Simulation summary

PBEsol run on GeTe, film, in (100) orientation,, thickness ≈ 12 Å finished: electron affinity = 3.80 eV
r²SCAN run on PbSnSSe (space group R3m, no. 160), indium substituting for tin, 1 in every 7 substituted (remark: doubtful) finished: energy of substitution = -0.10 eV
vdW-DF-C09 run on Ge2SiN4(010) surface (space group P21/m, no. 11), 4.5 Å thick layer (remark: doubtful: it includes the strain energy of another functional's geometry) finished: surface formation energy = 2.57 J/m2
HSE06 run on HfSSe, 2D slab finished: calculated band gap E_g = 1.42 eV
PBEsol run on FePtGa2(110) surface (space group P4/mmm, no. 123), 8.4 Å thick layer (remark: doubtful) finished: average nearest-neighbor distance ⟨d_NN⟩ = 2.498 Å, distance between the top and bottom atomic planes of the slab = 6.626 Å, minimum atomic pair distance r_min = 2.408 Å
revPBE run on Hf3AsPS3 (space group P-6, no. 174) (remark: doubtful: the cell and its end members may not have kept one structure) finished: E_mix (ref. Hf3As2S3 and Hf3P2S3, both P-62m) = -1.504 meV atom⁻¹
PBE+D3(BJ) run on WSSe (space group P-3m1) finished: calculated minimum direct energy gap = 1.714 eV [experiment: WSSe (alloy, P63/mmc): optical gap = 1.77 eV (1 layer, micro-photoluminescence peak)]
optB88-vdW run on InAlNSb (space group P3m1), (11-20) surface, 3.9 Å film finished: electron affinity = 3.80 eV
optB88-vdW run on Sn5S7Se3 (space group Cm, no. 8), 2D slab, 2 layers thick (remark: doubtful) finished: CBM effective mass = 0.36 mₑ
PBEsol run on InGa2Al2P5(100) surface (space group Imm2, no. 44), 5.9 Å thick layer finished: average nearest-neighbor distance ⟨d_NN⟩ = 2.370 Å, distance between the top and bottom atomic planes of the slab = 4.507 Å, minimum atomic pair distance r_min = 2.329 Å
PBE+rVV10L run on MgPb3I8 (space group P2/m, no. 10), neutral lead vacancy (site 2 of 2), 24-atom host supercell, chemical potentials taken from the elemental phases (remark: doubtful: it includes the strain energy of another functional's geometry) finished: formation energy = 3.29 eV
SevenNet-l3i5 (machine-learned potential) run on ε-FeSi (space group P213) finished: enthalpy of formation = -0.55 eV per atom [experiment: formation enthalpy = -78.659 kJ/mol (298 K)]